Calculated properties

crystal & space group & case & functional & remark & result & experiment \\
\hline
GaInSbCl & P3m1 & at 2 gigapascals & LDA+SOC & - & electronic DOS in a window of about ±0.2 eV centered on the Fermi energy 0.333 states/eV per atom & - \\
Mo$_{2}$SSe$_{3}$ & - & sheet, uniaxial strain ε$_{xx}$ = +3%, x ∥ shortest lattice vector & vdW-DF-cx & doubtful & ionisation energy 5.46 eV & - \\
Zn$_{3}$Mg$_{4}$O$_{7}$ & Cm & uniaxial strain ε = -1.5% along [001] & PBEsol & doubtful & harmonic average of the effective mass of holes over crystal directions 1.361 m0 & - \\
CuAsCl$_{4}$ & C2/m & - & r2SCAN+D3(BJ)-ATM & doubtful & harmonic average of the effective mass of holes over crystal directions 2.410 m0 & - \\
PtNi2 & Immm & - & PBEsol & - & net magnetic moment μ 0.56 μB per atom & - \\
PbAl2HfO6 & R32 & - & PBE & - & cell volume per atom 10.7 Å³ per atom & - \\
SrAg4BaO4 & C2 & - & PBE & - & calculated density 6.123 g/cm^3; average nearest-neighbor distance 2.165 angstrom; a-axis lattice constant 8.766 angstrom; b-axis lattice constant 8.763 angstrom; c lattice constant 6.706 angstrom; conventional unit cell angle β 130.7 ° & - \\
aluminium antimonide & - & same cell size and shape as GaSb & PET-OMat-S (machine-learned potential) & without LO-TO splitting & highest Γ-point phonon frequency 307 cm⁻¹ & unstrained AlSb (F-43m): highest zone-centre phonon = 319 cm⁻¹ (infrared reststrahlen reflectivity) \\
titanium orthosilicate & F$\bar{4}$3m & at 2 gigapascals & WC & - & cell volume per atom 20.2 Å³ per atom & - \\
MnCdO$_{2}$ & C2/m & uniaxial strain ε = +0.8% along [100] & PET-OMat-S (machine-learned potential) & doubtful & strain energy E$_{s}$ 0.305 meV atom⁻¹; axial stress under uniaxial loading (tensile positive) 1.030 GPa & - \\
Ti4Co5Ni & P4/mmm & +1% biaxial strain in the (110) plane & AM05 & - & net magnetic moment μ 0.00 μB per atom & - \\
GaCoCu$_{2}$ & Fm$\bar{3}$m & - & PBEsol & - & calculated density 9.139 g/cm^3; average nearest-neighbor distance 2.471 angstrom; a-axis lattice constant 5.707 angstrom; mean distance d$_{avg}$ of the 8 nearest atoms from the Cu site 2.471 angstrom & - \\